| Compound | Space group | System | Method | Result | lab value |
|---|---|---|---|---|---|
| C49-TiSi2 | - | +1.5% [100]/[010] shear strain | r²SCAN | electronic density of states near the Fermi level (within about 0.2 eV) 0.237 states/eV per atom | - |
| CaGa4O7 | C2/c | - | HSE06@PBE | computed direct gap Eg,dir 4.179 eV | - |
| Sr3MnSnO6 | R-3c | - | PBE+U | total magnetic moment per atom 0.00 μB/atom | - |
| Mo3Co | Pm-3n | on the lattice of Mo3Ir | PBEsol | spin polarisation near the Fermi level -23.53 %; maximum atom-resolved spin moment 1.290 μB | - |
| ZnS2O5 | Pbcn | - | r²SCAN | atomic volume 12.5 Å^3/atom | - |
| ZrTi2Nb2N5 | R3m | - | PBE | a-axis length 3.096 Å; c-axis lattice parameter 38.20 Å; density ρ 6.956 g/cm3; ⟨dNN⟩ 2.181 Å; shortest Ti–neighbor distance in the first coordination shell 2.140 Å; distance from Ti to its farthest first-shell neighbor 2.162 Å | - |
| Cs2Ge2Cl5Br | Cmmm | - | PBEsol | electron effective mass m* 0.10 mₑ | - |
| cubic GeS | Fm-3m | - | rev-vdW-DF2 | atomic volume 19.8 Å^3/atom | GeS (Pnma): volume 20.48 Å³/atom (diffraction) |
| In2NAs | P-4m2 | - | PBE+D3 | atomic volume 21.6 Å^3/atom | - |
| NbW3S7Se | Pm | - | GFN1-xTB (tight binding) | atomic volume 17.0 Å^3/atom | - |
| Pb3S2Se | P-3m1 | - | PBE | E_form -0.55 eV/atom | - |
| In2AlP2Sb | I-4m2 | under biaxial strain of -0.75% in the (001) plane | PBE | perpendicular strain ε⊥ along the (001) normal 0.839 % | - |